- AuInSnO$_4$ [Pmc2$_1$]: SevenNet-l3i5 (machine-learned potential) V/N 14 Å3/atom
- ordered Hf$_{0.5}$Ti$_{0.5}$C [R-3m]: PET-OMAD-S (machine-learned potential) V/N 11 Å3/atom
- ordered InSe$_{0.5}$S$_{0.5}$ [Pmn2$_1$], -0.8% isotropic strain within the (001) plane: MACE-MPA-0 (machine-learned potential) V/N 27 Å3/atom
- SnSb [Pmna], -3% isotropic strain within the (001) plane: DFT-PBE V/N 29 Å3/atom; vs experiment: unstrained SnSb (Fm-3m): volume = 28.79 Å³/atom (diffraction)
- BaSrTi$_2$O$_6$ [I4mm], under uniaxial strain of -2% in the [100] direction: DFT-PBEsol V/N 12 Å3/atom
- Co4Al3Fe [Im-3m]: DFT-r2SCAN V/N 11 Å3/atom
- In$_5$Al$_2$GaS$_8$ [C2]: DFT-r2SCAN V/N 24 Å3/atom
- Au: revPBE V/N 18 Å3/atom; vs experiment: volume = 16.96 Å³/atom (diffraction)
- WN [P6$_3$/mmc]: DFT (LDA) V/N 10 Å3/atom; vs experiment: WN (P-6m2): volume = 10.23 Å³/atom (diffraction)
- rock salt KBr, at 4 GPa: DFT-r2SCAN V/N 31 Å3/atom; vs experiment: KBr (Fm-3m) at ambient pressure: volume = 35.69 Å³/atom (diffraction)
- MnP-type NiSi: SevenNet-l3i5 (machine-learned potential) V/N 12 Å3/atom; vs experiment: volume = 12.09 Å³/atom (diffraction)
- MnSi2 [I4/mcm]: PET-OMat-S (machine-learned potential) V/N 13 Å3/atom